{"formula": "silver tantalum niobium oxide (Ag2TaNbO6)", "sg": "P4/m", "xc": "MACE-MPA-0 (machine-learned potential)", "volume [Å³ per atom]": 12.7}
{"formula": "In4As3Sb", "sg": "Amm2", "xc": "r2SCAN", "calculated band gap [eV]": 0.00}
{"formula": "HfZrO4", "sg": "P4/mmm", "case": "at 4 GPa", "xc": "mBJ", "mean electron effective mass [electron masses]": 1.14}
{"formula": "CdS", "sg": "P3m1", "case": "-3% biaxial strain in the (0001) plane", "measured": "unstrained CdS (F-43m): volume = 24.81 Å³/atom (diffraction)", "xc": "PET-OMat-S (machine-learned potential)", "volume [Å³ per atom]": 25.2}
{"formula": "ZnAl2P2I2", "sg": "R3m", "case": "at 3 GPa", "xc": "rVV10", "change in volume [%]": -8.396}
{"formula": "Pt3ReSSe7", "sg": "P3m1", "xc": "rev-vdW-DF2", "density of states within about 0.4 eV of the Fermi level [states/eV per atom]": 0.417}
{"formula": "Fe-Pt-Ni compound FePtNi2", "sg": "R-3m", "xc": "PBE", "volume [Å³ per atom]": 12.6}
{"formula": "Li2AgHF2", "sg": "P-3m1", "case": "-1.5% biaxial strain in the (0001) plane", "xc": "PBEsol", "strain normal to the (0001) plane [%]": 0.738}